Computed values

Calculations on Li4Ba2SrCaBi4 (space group C2/m) with HSE yield a calculated lowest direct bandgap of 1.110 eV. Calculations on Co2NiSn (space group P4/mmm) with GAM (remark: without LO-TO splitting) yield a highest phonon wavenumber at q = 0 (without LO–TO splitting) of 272 cm^-1. With GGA-PBEsol, we obtain for Ti2Cu2WRu3 (space group P4mm) (remark: without LO-TO splitting) a highest phonon wavenumber at q = 0 (without LO–TO splitting) of 342 cm^-1. Calculations on Pb3Cd2Se5 (space group R-3m) with GGA-PBEsol yield a volume per atom of 25.9 Å³ per atom. Calculations on Au12In3Sn (space group P4/mmm) with GGA-PBEsol yield a wavenumber of the lowest-lying optical phonon at the Brillouin zone centre (negative if imaginary) of 15.95 cm^-1. Calculations on IrO2 (space group R-3m) with MN12-L yield an average electron speed at the Fermi level of 2.400 10⁵ m/s. With r²SCAN+D3(BJ), we obtain for HfSn2PtS8 (space group P2/m) a formation energy from the elements of -0.85 eV/atom. Calculations on Sn4GeSi7 (space group P3m1) with HSE (remark: doubtful: the gap is so narrow that the bands may be crossed or inverted) yield a calculated lowest direct bandgap of 0.364 eV. With PBEsol+SOC, we obtain for Nb2FeIr (space group P4/mmm) (remark: doubtful) a magnetization M of 0.28 μB/atom. Calculations on SrHOBr (space group P63mc) with HSE yield a volume per atom of 20.4 Å³ per atom. Calculations on MgKCl3 (space group R-3) with B3LYP yield a calculated lowest direct bandgap of 6.989 eV. With vdW-DF-cx, we obtain for Ni2AgSn (space group Amm2) (remark: doubtful: it includes the strain energy of another functional's geometry) a formation energy from the elements of 0.07 eV/atom. Calculations on PbNb2S6 (space group P-31m) (at the lattice parameters of PbRu2S6) with PBEsol+DMFT yield a largest local d moment surviving at long times in the paramagnet of 0.209 μB, a largest instantaneous d-electron local moment of 1.680 μB and a QP mass enhancement of 1.152. With vdW-DF-cx, we obtain for TiNbN2 (space group P4/mmm) (biaxially strained by +1.6% in the (001) plane, cell otherwise fixed) (remark: doubtful) an E_strain of 11.66 meV atom⁻¹. Calculations on Eu4GeSTe4 (space group I4mm) with GGA-PBEsol yield a magnetization M of 2.79 μB/atom. Calculations on Hf4ZrS6Se4 (space group P3m1) with HSE06+D3 (remark: doubtful: the result may have an error that comes from the set-up or the analysis) yield a me* of 0.62 mₑ. Calculations on BaCaTi2O6 (space group Amm2) with GGA-PBEsol yield a formation energy from the elements of -3.24 eV/atom. With optB86b-vdW, we obtain for C8H12O4 (space group P-1) a calculated lowest direct bandgap of 3.255 eV. With WC, we obtain for Au2InBi2 (space group P21/m) (remark: doubtful) an electronic DOS in a window of about ±0.2 eV centered on the Fermi energy of 0.347 states/eV per atom. Calculations on V3Al2C2N3 (space group R3m) ((10-10) in-plane biaxial strain of -2%) with r²SCAN yield an electronic DOS in a window of about ±0.2 eV centered on the Fermi energy of 0.363 states/eV per atom, an E_strain of 14.99 meV atom⁻¹ and an average in-plane stress (tensile positive) of -14.12 GPa. With optB88-vdW, we obtain for CoMn3 (space group P4/nmm) (remark: doubtful) a magnetization M of 0.01 μB/atom. Calculations on In2Ga2STe3 (space group P3m1) with rev-vdW-DF2 yield a volume per atom of 31.0 Å³ per atom. Calculations on trirutile Ta2VO6 ((001) in-plane biaxial strain of +2%) with r²SCAN (remark: not the ground state) yield an a-axis lattice constant of 4.875 Å, a c lattice constant of 9.003 Å, a crystallographic density Dx of 7.899 g/cm³, an average nearest-neighbour interatomic distance of 2.003 Å, a minimum first-shell distance around Ta of 1.980 Å and a longest center-to-vertex distance in the Ta coordination polyhedron of 2.028 Å. As measured, unstrained Ta2VO6 (P42/mnm) has a = 4.667, c = 9.129 Å (diffraction). With GGA-PBEsol, we obtain for Ni4S (space group P-421c) a volume per atom of 10.7 Å³ per atom.